| Formula | Symmetry | System | Method | Remark | Result | experimental value |
|---|---|---|---|---|---|---|
| Fe5NiSnGe | Amm2, No. 38 | - | DFT (PBEsol) | - | density of states within about 0.2 eV of the Fermi level 0.699 states/eV per atom; spin polarisation near the Fermi level -17.64 %; largest spin moment on one atom 2.306 μB | - |
| VS2 (vanadium(IV) sulfide) | - | two-dimensional (2D) nanosheet, both in-plane lattice constants changed by +1.2% | hybrid DFT (HSE06) | doubtful | largest spin moment on one atom 1.226 μB | - |
| NaRhO2 | Fd-3m, No. 227 | - | PET-OMat-S (machine-learned potential) | - | lowest optical phonon at the zone centre (negative if imaginary) 166.9 cm⁻¹ | - |
| Sn2SeTe | R-3m | +4.5% shear strain between [1-100] and [0001] | PET-OMat-S (machine-learned potential) | - | energy relative to the unstrained cell 7.644 meV/atom; shear stress 1.835 GPa | - |
| Ba2TiNbO6 | P4/mmm, No. 123 | - | MACE-MPA-0 (machine-learned potential) | - | volume 13.8 Å³/atom | - |
| AlBAs2 | P3m1 | - | WC | doubtful: it includes the strain energy of another functional's geometry | formation energy 0.00 eV/atom | - |
| In2Ga2P2SbAs | Pm, No. 6 | Pm-ordered, unlike-pair fraction 62% | DFT (r2SCAN) | - | lattice constant a 6.817 Å; lattice constant b 4.163 Å; lattice constant c 7.217 Å; density 5.088 g/cm³; mean distance to the nearest neighbour 2.462 Å | - |
| CrNiFe4O8 | Imm2, No. 44 | - | PBE+U | - | volume 11.2 Å³/atom | - |
| AuIn3 | P63/mmc | - | DFT (r2SCAN) | - | formation energy -0.05 eV/atom | - |
| Cd4Zn3S7 | Imm2 | - | Stillinger-Weber (force field) | - | volume 22.6 Å³/atom | - |
| tetragonal barium titanium oxide | - | - | B3LYP | - | calculated band gap 3.54 eV | band gap 3.3 eV (n-type) |
| Ba3SrNb2O9 | P6_3/mmc, No. 194 | at 6 GPa | revPBE | - | hole mass (harmonic mean over directions) 2.656 m_e | - |
| MgCd2ZnO4 | Pm | +1.6% biaxial strain in the (100) plane, other dimensions held | DFT (PBEsol) | - | hole mass (harmonic mean over directions) 0.344 m_e; energy relative to the unstrained cell 5.574 meV/atom; mean in-plane stress, positive in tension 4.178 GPa | - |
| Sr3MnSb2O9 | P6_3/mmc, No. 194 | - | DFT (r2SCAN) | - | net magnetic moment 0.33 μB/atom | - |
| cubic PbHfO3 | Pm-3m | - | DFT (PBEsol) | - | calculated band gap 2.36 eV | PbHfO3 (perovskite, Pbam): band gap 3.4 eV (optical measurement) |
| ordered CdS0.875Se0.125 | P3m1, No. 156 | - | PBE+D3 | doubtful: it includes the strain energy of another functional's geometry | formation energy -0.67 eV/atom | - |